Calculations on HfTiAl4 (space group F-43m) with PET-MAD-S 1.6 (machine-learned potential) yield an atomic volume of 16.4 Å3/atom.
With DFT (r2SCAN), we obtain for cubic Ti₃MgC (space group Pm-3m) an atomic volume of 15.4 Å3/atom.
Calculations on trigonal K₃HCl₂ (space group P-3m1) (uniaxial strain ∥ [11-20]: -1.5%) with PET-OMat-S (machine-learned potential) yield an atomic volume of 29.5 Å3/atom.
In the lab, CuAlSe2 (I-42d) shows a volume of 21.54 Å³/atom (diffraction). With r²SCAN+rVV10, we obtain for CuAu-ordered copper aluminum selenide an atomic volume of 21.3 Å3/atom.
Calculations on tetragonal HfTi₃C₂N₂ (space group I4/mmm) with mBEEF yield an atomic volume of 10.3 Å3/atom.
With DFT (r2SCAN), we obtain for rhombohedral Pt₂Au₃ (space group R-3m) (+1% equibiaxial strain in (0001)) an atomic volume of 16.6 Å3/atom.
With optB88-vdW, we obtain for InGa2PBi2 (space group I-4m2) an atomic volume of 31.2 Å3/atom.
With HSE12s, we obtain for tetragonal MnAlSi (space group I4/mmm) an atomic volume of 13.1 Å3/atom.